Simulation summary

compound & space group & system & method & result & measured \\
\hline
CuIn3P2S2 & P-4m2, No. 115 & - & r2SCAN+rVV10 & bulk modulus 73 GPa & - \\
TiW31(111) & Fm-3m, No. 225 & - & r2SCAN & γ_surf 3.80 J/m² & - \\
Sc16Ge15MoO56 & R-3m, No. 166 & - & r2SCAN & formation enthalpy -2.76 eV atom⁻¹ & - \\
rock-salt lead(II) selenide & - & NSP calculation & r2SCAN+rVV10 & D_calc 8.21 g cm⁻³; E_coh 3.57 eV atom⁻¹ & PbSe (Fm-3m): cohesive energy 523 kJ/mol (heats of formation); PbSe (clausthalite, Fm-3m): density 8.1 g/cm³ (288 K) \\
ilmenite-type MgMnO3(10-17) & - & - & r2SCAN & γ_surf 1.37 J/m² & - \\
CaV2O6 & C2/m & (20-1) surface & r2SCAN & ionisation energy 8.54 eV & - \\
SrTe3O8 & P42/m, No. 84 & - & HSE06 & calculated direct gap E_g^dir 3.81 eV; calculated E_g (with SOC) 3.73 eV & - \\
Ba24Bi15O60(AsO4) & R3m, No. 160 & - & HSE06 & calculated E_gap 3.00 eV & - \\
Sc3Ir5Si2(110) & P4/mbm, No. 127 & - & r2SCAN & γ_surf 2.03 J/m² & - \\
Ag2PbHgSe2S2 & C2, No. 5 & - & r2SCAN+rVV10 & volume per atom 26.5 A^3/atom & - \\
chalcopyrite ZnSnAs2 & I-42d & start: r²SCAN & GW (G0W0@r2SCAN) & calculated E_gap 0.67 eV & band gap 0.7 eV (polycrystal, thermal gap from Arrhenius slope of high-temperature conductivity) \\
silver tetrathiophosphate (Ag3PS4) & Pmn21, No. 31 & (101) facet & r2SCAN+rVV10 & γ_surf 0.44 J/m² & - \\